Calculated properties

- In4TeSe2S [Cm, no. 8]: LDA theoretical energy band gap 0.26 eV
- HfV3P2 [I4mm, no. 107], -0.75% isotropic strain within the (110) plane: PET-OMAD-S (machine-learned potential) (remark: without LO-TO splitting) highest optical phonon frequency at Γ 428 cm⁻¹
- K2GaH5 [P4/mmm]: DD-RSH-CAM theoretical energy band gap 3.43 eV
- MgCuIn [F-43m, no. 216]: MS2 average volume per atom 19.7 Å³/atom
- NaLi3TiS4 [P-43m, no. 215]: PET-MAD-S 1.6 (machine-learned potential) (remark: without LO-TO splitting) highest optical phonon frequency at Γ 487 cm⁻¹
- Mg4SnZnO6 [P-3m1, no. 164]: LDA directional harmonic mean hole mass ⟨1/m_h*⟩⁻¹ 1.567 m₀
- Sn2TiS2Se4 [P-3m1, no. 164], -1.5% isotropic strain within the (0001) plane: r2SCAN+D3(BJ) (remark: without LO-TO splitting) highest optical phonon frequency at Γ 327 cm⁻¹
- HfNi2Si2 [I4/mmm, no. 139]: r2SCAN (remark: without LO-TO splitting) highest optical phonon frequency at Γ 516 cm⁻¹
- Zn3S2Se [I-4m2, no. 119], -1.5% isotropic strain within the (100) plane: PET-OMat-S (machine-learned potential) average volume per atom 20.9 Å³/atom
- GaAl3N4 [Pm]: mBJ theoretical energy band gap 4.66 eV [expt.: Al0.75Ga0.25N (alloy, wurtzite, P63mc): band gap = 5.25 eV (film, 300 K, deep-UV photoluminescence)]
- PbIn4P4Se [R3m, no. 160]: PET-OMat-S (machine-learned potential) average volume per atom 28.8 Å³/atom
- Ag2GeS2Te [Imm2]: PET-OMat-S (machine-learned potential) formation energy -0.19 eV/atom
- TiNbCu [P4/nmm, no. 129]: LDA average DOS within approximately ±0.2 eV of the Fermi level 0.911 states/eV per atom
- Mg3Hf2ZrPd6 [Immm, no. 71]: PBEsol average DOS within approximately ±0.4 eV of the Fermi level 0.606 states/eV per atom
- CaZn3O4 [R-3m, no. 166]: rigid-ion Morse (force field) lowest zone-centre optic mode frequency (negative when imaginary) 103.7 cm⁻¹
- Fe9Ge [C2/m, no. 12]: r2SCAN lowest zone-centre optic mode frequency (negative when imaginary) 129.2 cm⁻¹